Simulation summary

Formula	Symmetry	Case	Functional	Remark	Result	experimental value
Mo2CoNi2Si4	P-3m1	(11-20) surface, 5.6 Å film	DFT (r2SCAN)	-	density of states within about 0.2 eV of the Fermi energy 0.771 states/eV per atom	-
SnO2	Pnma	(001) surface, 11.3 Å film	DFT (r2SCAN)	-	IP 8.5 eV	SnO2 (rutile, P42/mnm): ionisation energy 8.5 eV
Ga2AlP3	Cm	neutral aluminum self-interstitial (Al_i), 36-atom supercell	r²SCAN+D3(BJ)	-	calculated widest DOS gap near the Fermi level E_F 1.071 eV; calculated energy separation between the highest filled and lowest empty states 0.000 eV	-
VZrCN	R-3m	neutral C vacancy, 32-atom cell, from the pure elements	PET-OMat-S (machine-learned potential)	-	defect formation energy 0.5 eV	-
SrMn2F6	C2/m	chromium atom occupying a manganese lattice site (Cr_Mn), substituted fraction x = 1/8	PBEsol+DMFT	not the ground state	largest persistent d-electron local moment in the paramagnet 4.920 Bohr magnetons; instantaneous d-shell moment (maximum over sites) 4.928 Bohr magnetons	-
TiMo2Al2	P4/mbm	(100) face, 10.1-Å-thick slab	DFT (r2SCAN)	-	work function φ 4.2 eV	-
FeBi2SnO6	P21/c	(010) face, 9.0-Å-thick slab	hybrid DFT (HSE06)	-	surface energy σ 0.6 J m-2	-
Y2NbFeSi2	P-4m2	-	PBEsol+DMFT	-	largest persistent d-electron local moment in the paramagnet 1.441 Bohr magnetons; instantaneous d-shell moment (maximum over sites) 2.203 Bohr magnetons	-
Pd8Te7Cl	P-3m1	two solute atoms far from each other	hybrid DFT (HSE06)	-	density of states within about 0.4 eV of the Fermi energy 0.410 states/eV per atom	-
Fe	Fm-3m	-	PBEsol+SOC	doubtful	density of states within about 0.4 eV of the Fermi energy 1.648 states/eV per atom	-
L12-ordered Fe3Pt	-	magnesium atom occupying a platinum lattice site (Mg_Pt), substituted fraction x = 1/8	PET-OMat-S (machine-learned potential)	-	substitution energy 1.2 eV	-
InAl3P2As2	P3m1	-	vdW-DF2	-	calculated widest DOS gap near the Fermi level E_F 1.038 eV; calculated energy separation between the highest filled and lowest empty states 1.038 eV	-
CoCu2Al	C2/m	(010) surface, 6.7 Å film	DFT (PBEsol)	-	magnetic moment 0.2 Bohr magnetons per atom	-
chalcopyrite AgInS2	-	zirconium atom occupying an indium lattice site (Zr_In), 12.5% Zr doping	DFT (r2SCAN)	doubtful: the moment doesn't fit the electron count, so bands are partly filled on this k-mesh	net spin magnetic moment per cell 0.778 Bohr magnetons; highest spin magnetic moment among all atomic sites 0.343 Bohr magnetons	-
Fe2CoNi	R3m	(11-20) face, 6.2-Å-thick slab	HISS	doubtful: it includes the strain energy of another functional's geometry	surface energy σ 1.4 J m-2	-
Ba2LaAu	P4mm	(110) surface, 11.1 Å film	PET-MAD-S 1.6 (machine-learned potential)	-	surface energy σ 0.4 J m-2	-
Y6CuSe3S2	C2/m	-	DFT (r2SCAN)	-	cell length a 6.950 Å; lattice constant b 12.02 Å; lattice parameter c 7.010 Å	-
NiTaO4	I41md	(110) face, 11.6-Å-thick slab	SOGGA	-	IP 7.2 eV	-
Sr4PdAu7Sn2Ge6	I-42m	-	hybrid DFT (HSE06)	doubtful: it includes the strain energy of another functional's geometry	formation energy from the elements -0.5 eV per atom	-
Ru2Ni3Al5	Cmmm	(100) face, 4.1-Å-thick slab	HISS	doubtful: it includes the strain energy of another functional's geometry	surface energy σ 2.4 J m-2	-
A15 Cr	-	-	vdW-DF3-opt2	-	density of states within about 0.2 eV of the Fermi energy 0.668 states/eV per atom	-
Hf2Zr2NbS10	P3m1	neutral Hf vacancy (site 2 of 2), 45-atom cell	r²SCAN+D3(BJ)	-	average outward movement of the atoms coordinating the defect site -0.246 Å; greatest distance moved by any host atom 1.003 Å	-
Cu2Al	Cmcm	(001) face, 6.4-Å-thick slab	DFT (r2SCAN)	-	density of states within about 0.2 eV of the Fermi energy 0.382 states/eV per atom	-
Ti4AlSb	C2/m	-	DFT (PBEsol)	-	density of states within about 0.2 eV of the Fermi energy 0.869 states/eV per atom; Voigt–Reuss–Hill shear modulus 65.48 GPa; aggregate Young's modulus Y (VRH) 167.2 GPa; VRH Poisson's ratio 0.277; isotropic aggregate V_P 6.173 km/s; transverse elastic wave velocity in the polycrystal 3.429 km/s	-